Compound & Space group & Case & Theory & Remark & Result & observed \\
\hline
AlCu$_{2}$Ni & P2/m, No. 10 & - & DFT (PBEsol) & without LO-TO splitting & highest-frequency Γ mode without LO–TO splitting 333 1/cm & - \\
CdMg$_{7}$ & P-6m2, No. 187 & - & RPBE & - & calculated E$_{g}$ 0.00 eV & - \\
low cristobalite (O$_{2}$Si) & - & -1% axial strain in the [110] direction & DFT (PBEsol) & - & atomic volume 12.7 A^3/atom & unstrained O2Si (P41212): volume = 14.27 Å³/atom (diffraction) \\
KLuS$_{2}$ & R-3m, No. 166 & (10-10) biaxial strain, ε$_{∥}$ = +3%, ε$_{⊥}$ = 0 & HSE06@PBE & - & calculated E$_{g}$ 3.43 eV & KLuS2 (R-3m): optical gap = 4.03 eV (at room temperature, by photoluminescence excitation, on Eu-doped single-crystalline platelets) \\
Al$_{2}$Sc & Fd-3m, No. 227 & lattice parameters set to ErAl$_{2}$ values & DFT (PBEsol) & - & polycrystalline shear modulus in the Voigt-Reuss-Hill approximation 52.38 GPa; E$_{Hill}$ 121.3 GPa; C11 137.8 GPa; C12 19.91 GPa; C44 48.40 GPa; Poisson's ratio (Voigt–Reuss–Hill average) 0.158 & - \\
Ba$_{2}$CuO$_{6}$W & P4/mmm, No. 123 & P4/mmm ordering, 33% unlike pairs & PET-OMat-S (machine-learned potential) & - & atomic volume 14.6 A^3/atom & Ba2CuO6W (I4/m): volume = 13.37 Å³/atom (diffraction) \\
rock-salt NaCl & Fm-3m & - & GW (G0W0@PBEsol) & - & calculated E$_{g}$ 8.09 eV & band gap = 8.8 eV (single crystal, approximate, from Wannier-Mott exciton series limit) \\
SSeSn & P3m1, No. 156 & (0001) biaxial strain, ε$_{∥}$ = +1.6%, ε$_{⊥}$ = 0 & PBE+D3(BJ) & - & nearest-neighbor distance averaged over all atoms 2.664 Å; shortest center-to-vertex distance in the Sn coordination polyhedron 2.618 Å; first-shell Sn bond distance (max.) 2.724 Å & - \\